We ran DFT (LDA) on Fe2MnGe3 (Cmmm) and found that its volume is 13.7 Å³ per atom. When Y6AsS4 (Cmcm) (on the lattice of Sc6AsS4) is calculated with DFT-r2SCAN, the density of states within about 0.4 eV of the Fermi level is 0.471 states/eV per atom. We ran RPA@r2SCAN on PdNiRu2Si2 (P4/mmm) and found that its formation energy is -0.23 eV per atom. When C16H2Br2F10N4 (P-1) (P = 6 GPa) is calculated with r2SCAN+D3(BJ), the volume is 9.9 Å³ per atom. In experiments on C16H2Br2F10N4 (P-1) at ambient pressure, the volume is 12.45 Å³/atom (100 K, diffraction). When InCu3CaS4 (Ama2) is calculated with DFT-PBEsol, the hole mass (harmonic mean over directions) is 0.690 m_e and the median energy of the optical transitions is 4.015 eV. When montroydite (HgO) (Pnma) (-0.8% axial strain in the [010] direction) is calculated with r2SCAN+D3(BJ), the onset of strong absorption (10 per μm) is 2.830 eV, the reflectance at 589 nm is 21.60 %, the refractive index at 589 nm is 2.711, the extinction coefficient at 589 nm is 0.245, the refractive index at 193 nm is 1.821 and the extinction coefficient at 193 nm is 1.086. When unstrained HgO (yellow, Pnma) is measured, the refractive index is 2.37. When Bi2ThLi2 (P-3m1) is calculated with DFT-r2SCAN, the formation energy is -0.73 eV per atom. When KFr3Br4 (Cmmm) (+1.5% axial strain in the [010] direction) is calculated with DFT-r2SCAN (remark: doubtful), the hole mass (harmonic mean over directions) is 1.428 m_e.